Simulation summary

Cd2SrN2 in P-3m1 by RPA@r2SCAN => formation enthalpy -0.1 eV per atom
Ti3S5 in C2/c by MACE-MPA-0 (machine-learned potential) => formation enthalpy -1.3 eV per atom
ordered Sc0.4In0.2Ga0.4N in R3m by r²SCAN => formation enthalpy -0.9 eV per atom
Pt3Nb in I4/mmm by MACE-MPA-0 (machine-learned potential) => formation enthalpy -0.7 eV per atom
ordered Sc4SiNSe1.5S0.5 in C2/m by PET-OMAD-S (machine-learned potential) => formation enthalpy -1.5 eV per atom
ordered Mg0.5Hg0.5S0.25Se0.75 in P3m1 by HSE => formation enthalpy -0.8 eV per atom
GaIr2YCa in Imm2 by MACE-MPA-0 (machine-learned potential) => formation enthalpy -0.7 eV per atom
TiMo5Nb6 in Immm by SOGGA11 => formation enthalpy -0.1 eV per atom
C8H8OS2 in P-1 by rVV10 => formation enthalpy -0.2 eV per atom
SnAgAs in C2 by GGA-PBEsol => formation enthalpy 0.1 eV per atom
ordered Al0.25Ga0.75P0.25As0.5Sb0.25 in P1 by r²SCAN => formation enthalpy -0.4 eV per atom
ordered Sc0.25Ga0.5In0.25N in Pmm2 by r²SCAN => formation enthalpy -0.8 eV per atom
VZrSi in P-62m by r²SCAN => formation enthalpy -0.7 eV per atom
GaCr2Ta in P4/mmm by SCAN => formation enthalpy -0.1 eV per atom
Er2CCl2 in P-3m1 by MACE-MPA-0+D3(BJ) (machine-learned potential) => formation enthalpy -1.7 eV per atom
CuCd5 in P4/mmm by GGA-PBEsol => formation enthalpy 0.1 eV per atom
AlCaCl5 in C2/c by HSE (remark: doubtful: it includes the strain energy of another functional's geometry) => formation enthalpy -1.9 eV per atom
CrNi12Sn3 in P4/mmm by GGA-PBEsol => formation enthalpy -0.2 eV per atom
MoSnZrO6 in Cm by GGA-PBEsol => formation enthalpy -2.3 eV per atom
B2 RhSc by LDA => formation enthalpy -1.0 eV per atom; vs observed: formation enthalpy = -189 kJ/mol
FePtPdTe6 in P312 by r²SCAN (remark: doubtful: it includes the strain energy of another functional's geometry) => formation enthalpy -0.2 eV per atom
CdUSr2O6 in Fm-3m by SCAN+rVV10 => formation enthalpy -2.9 eV per atom
SnIn2Ni5 in I4/mmm by RPA@r2SCAN => formation enthalpy -0.1 eV per atom
GaAu3Ba in I4mm by WC => formation enthalpy -0.5 eV per atom